According to HSE06, a (101)-oriented surface of Mg₄ZnIn₅ (P4/mmm) (6.3 Å thin film) (remark: doubtful) has a density of states within about 0.2 eV of the Fermi energy of 0.300 states/eV per atom.
At the HSE06+D3(BJ) level, a neutral vacant In site (site 2 of 6) in In₃GaSe₂S₂ (P3m1) (48-atom supercell, referenced to the pure elements) (remark: doubtful: it includes the strain energy of another functional's geometry) shows a defect formation energy of 2.81 eV.
According to PBEsol, a neutral vacant H site in a sheet of LiH₂N (48-atom supercell, referenced to the pure elements) has a defect formation energy of 2.62 eV.
According to PBEsol+D3(BJ), a two-dimensional (2D) nanosheet of Bi₂Sb₄SeTe₈ (C2/m) (1 layer thick) has a theoretical smallest direct gap of 0.959 eV.
At the PBEsol level, a (11-20)-oriented surface of SrMgZn (P-6m2) (9.6 Å thin film) shows a theoretical energy band gap of 0.00 eV.
At the r2SCAN level, a (100)-oriented surface of Fr₂HgF₂Cl₂ (I4/mmm) (7.4 Å thin film) shows a specific surface energy of 0.23 J/m2.
According to r2SCAN+D3(BJ), a neutral vacant Mo site in TiMo₂NbS₈ (Imm2) (24-atom supercell, referenced to the pure elements) (remark: doubtful: the cell, or its vacuum, may be too small for this result) has a defect formation energy of 6.36 eV.
According to LDA, Ni incorporated on the Co sublattice in NpCo₂ (Fd-3m) (substituted fraction x = 1/16) has a density of states within about 0.4 eV of the Fermi energy of 2.132 states/eV per atom, a DOS spin polarization near EF of 42.70 %, a net magnetic moment of the simulation cell (spin only) of 16.04 μB and a largest local magnetic moment (spin contribution) of 2.176 μB.
According to HISS, a (001)-oriented surface of CsTeSe₃ (P2₁/c) (13.1 Å thin film) has an electron affinity of 2.84 eV.
According to PBEsol, Br incorporated on the Cl sublattice in a sheet of LiO₂Cl (substituted fraction x = 1/8) (remark: doubtful) has an electron affinity of 2.34 eV.
At the HSE06 level, a (100)-oriented surface of YTaN₂O (Pnma) (11.4 Å thin film) shows a theoretical smallest direct gap of 3.232 eV. In the lab, bulk YTaN2O (alloy, Pnma) shows a band gap of 2.1 eV (diffuse reflectance).
At the r2SCAN level, Rh incorporated on the Fe sublattice in FeAl₂ (Fddd) (substituted fraction x = 1/16) (remark: doubtful) shows a substitution energy of -3.82 eV.
According to r2SCAN+rVV10, a (110)-oriented surface of ScIrCoSn (F-43m) (8.9 Å thin film) has an electron work function of 4.12 eV.
At the PBEsol level, a (110)-oriented surface of Pb₆S₅ (C2/m) (11.8 Å thin film) shows an electron work function of 3.30 eV.
According to HSE06, Hf2Fe2IrRhAlIn (I212121) has a ΔH_mix relative to Hf₂Fe₂IrRhAl₂ (P-4m2) and Hf₂Fe₂IrRhIn₂ (P-4m2) of 4.200 meV/atom.
According to HSE06+D3, a two-dimensional (2D) nanosheet of BiSb₃S₃Te₃ (Pm) (1 layer thick) has a theoretical smallest direct gap of 1.490 eV.
At the r2SCAN+SOC level, a (100)-oriented surface of BaMgAu (P4/nmm) (13.4 Å thin film) shows a specific surface energy of 0.65 J/m2.
According to r2SCAN, a neutral Mg-on-Al antisite in CaMg8Al4 (C2/m) (26-atom cell, from the pure elements) has a defect formation energy of 0.25 eV.
At the PBE0-1/3 level, Al₆C₃N₂ (R-3m) shows a theoretical largest spacing between adjacent energy levels near the Fermi level of 1.661 eV and a theoretical occupied-unoccupied gap of 1.661 eV.
At the r2SCAN level, Cs2Ru4As3P (Amm2) shows a theoretical energy band gap of 0.00 eV.
According to HSE06, a (11-20)-oriented surface of hcp tin (P6₃/mmc) (6.7 Å thin film) has an electron work function of 4.10 eV. When Sn (phase not stated) is measured, the work function is 4.4 eV (value at 0 K).
According to HISS, a neutral native Ba interstitial in BaMgAgGa (R3m) (32-site supercell) has a density of states within about 0.4 eV of the Fermi energy of 0.472 states/eV per atom.
At the HISS level, a (010)-oriented surface of barytocalcite BaCaC₂O₆ (7.8 Å thin film) shows a theoretical energy band gap of 6.33 eV.
At the r2SCAN level, a neutral V vacancy (site 1 of 5) in V11Mo (Immm) (24-atom cell) shows a density of states within about 0.4 eV of the Fermi energy of 1.412 states/eV per atom.